Formula & Space group & System & Theory & Theoretical lowest direct bandgap [eV] & experiment \\
\hline
Ba$_{3}$Sr$_{2}$Ti$_{5}$O$_{15}$ & C2/m & at the r²SCAN equilibrium geometry & G0W0 from r²SCAN & 3.37 & Ba0.6Sr0.4TiO3 (alloy, Pm-3m): smallest direct gap = 3.55 eV (film, optical transmission) \\